DFT results

CaP2Si (P41212) | HISS | calculated electronic band gap at the HISS level: 2.06 eV | calculated smallest vertical gap relative to the band gap E_g, both from HISS: 0.00 eV
Ga2GeSe (I-42d) | HISS | calculated electronic band gap at the HISS level: 1.53 eV | calculated smallest vertical gap relative to the band gap E_g, both from HISS: 0.00 eV
orthorhombic MgN2Si (Pna21) | HISS | calculated electronic band gap at the HISS level: 6.49 eV | calculated smallest vertical gap relative to the band gap E_g, both from HISS: 0.46 eV [experimental value: band gap 5.6 eV (wurtzite-type superstructure, orthorhombic, powder, X-ray absorption and emission spectroscopy)]
Ga4GeS4 (Pa-3) | HISS | calculated electronic band gap at the HISS level: 3.32 eV | calculated smallest vertical gap relative to the band gap E_g, both from HISS: 0.00 eV
ZnAlAsS (Pmm2) | HISS | calculated electronic band gap at the HISS level: 1.94 eV | calculated smallest vertical gap relative to the band gap E_g, both from HISS: 0.12 eV
Na2CdSiO4 (I-42m) | HISS | calculated electronic band gap at the HISS level: 4.60 eV | calculated smallest vertical gap relative to the band gap E_g, both from HISS: 0.88 eV
Al4GaSb5 (Imm2) | HISS | calculated electronic band gap at the HISS level: 1.82 eV | calculated smallest vertical gap relative to the band gap E_g, both from HISS: 0.25 eV [experimental value: Al0.8Ga0.2Sb (alloy, F-43m): band gap 1.49 eV (300 K, cast ingot, p-type 8.6e17 to 2.8e18 cm-3, optical)]
Ag3AsO4 (P-43n) | HISS | calculated electronic band gap at the HISS level: 2.10 eV | calculated smallest vertical gap relative to the band gap E_g, both from HISS: 0.14 eV [experimental value: band gap 1.55 eV (powder, diffuse reflectance)]
N2TlY3 (P63/mmc) | HISS | calculated electronic band gap at the HISS level: 0.00 eV
Ca2O8Sn3 (C2/m) | HISS | calculated electronic band gap at the HISS level: 5.29 eV | calculated smallest vertical gap relative to the band gap E_g, both from HISS: 0.28 eV
MgO5Zn4 (P3m1) | HISS | calculated electronic band gap at the HISS level: 3.62 eV | calculated smallest vertical gap relative to the band gap E_g, both from HISS: 0.00 eV [experimental value: Mg0.2Zn0.8O (wurtzite, P63mc): band gap 3.58 eV (film, 300 K, UV-Vis transmittance and reflectance)]
CrSb7As24Te48 (Cm) | HISS | calculated electronic band gap at the HISS level: 0.71 eV